At the DFT (PBEsol) level, a 2D sheet of TiSeTe shows an ionization energy of 5.29 eV. According to DFT (PBEsol), the (100) surface of LiAlBr4 [Cmmm] (16.8 Å film) has an ionization energy of 6.17 eV. At the rSCAN level, SnSi3(010) [Fmm2] (19.3-Å-thick slab passivated with hydrogen) shows an ionization energy of 4.46 eV. At the HSE06 hybrid DFT level, the (11-20) surface of wurtzite GaSb [P63mc] (10.8 Å film) shows an ionization energy of 5.03 eV. Measurements on GaSb (F-43m) find an ionisation energy of 4.8 eV (photoemission threshold). At the DFT-LDA level, the (010) face of NaBiS2 (sodium bismuth disulfide) [Fdd2] (8.8-Å-thick slab) shows an ionization energy of 5.00 eV. According to DFT (PBE), cubic indium(III) nitride(110) (3.6-Å-thick slab) has an ionization energy of 5.45 eV. According to DFT (PBEsol), the (100) face of YNbO4 (yttrium orthoniobate) [P21] (15.3-Å-thick slab) has an ionization energy of 6.83 eV. At the DFT (PBE) level, the (010) surface of BaSrZn2O2S2 [Amm2] (9.6 Å film) shows an ionization energy of 4.25 eV. At the DFT (PBE) level, ScGaN2(11-20) [P3m1] (6.8-Å-thick slab) shows an ionization energy of 4.43 eV. According to DFT-LDA, a (110) slab of SiO2 (silicon dioxide) (slab thickness of about 12 Å) has an ionization energy of 8.27 eV. According to HSE06@PBE, rutile stannic oxide(001) [P42/mnm] (8.0-Å-thick slab) has an ionization energy of 7.85 eV. Experiment gives SnO2 (rutile, P42/mnm) an ionisation energy of 8.5 eV. According to DFT (PBE), In substituting for Cd in a sheet of CdBr2 (1 in 12) has an ionization energy of 5.34 eV. According to DFT (PBE), a 2D sheet of Mo3WS8 has an ionization energy of 5.91 eV. At the r2SCAN+rVV10 level, a 2D sheet of Mo3Se2S4 shows an ionization energy of 5.94 eV. According to DFT (PBE), the (11-20) surface of ScCdInO4 [R3m] (8.7 Å film) has an ionization energy of 5.47 eV. According to WC, BiSbSe3(100) [Pnma] (5.8-Å-thick slab) has an ionization energy of 5.37 eV. According to DFT (PBE), the (001) surface of rock-salt PbTe [Fm-3m] (19.3 Å film) has an ionization energy of 4.79 eV. Measurements on PbTe (Fm-3m) find an ionisation energy of 5 eV (photoemission threshold). According to rSCAN, antifluorite dimagnesium germanide(111) [Fm-3m] (11.1-Å-thick slab) has an ionization energy of 3.45 eV. At the revTPSS level, TaNbO5(100) [Pmn21] (3.8-Å-thick slab) shows an ionization energy of 6.74 eV. At the DFT-LDA level, a 2D sheet of In3Se2S [Cm] (layer count 1) shows an ionization energy of 6.12 eV. According to DFT (PBE), a (110) film of ZnO (about 10 Å thick, with Cd for the outermost Zn) has an ionization energy of 5.28 eV. According to DFT (PBE), GaAlP2(11-20) [R3m] (5.8-Å-thick slab) has an ionization energy of 5.47 eV. According to HSE03, wurtzite beryllium selenide(11-20) (11.0-Å-thick slab) has an ionization energy of 6.52 eV. At the PBE+D3(BJ) level, a 2D sheet of InGaSSe [P3m1] (layer count 1) shows an ionization energy of 5.86 eV.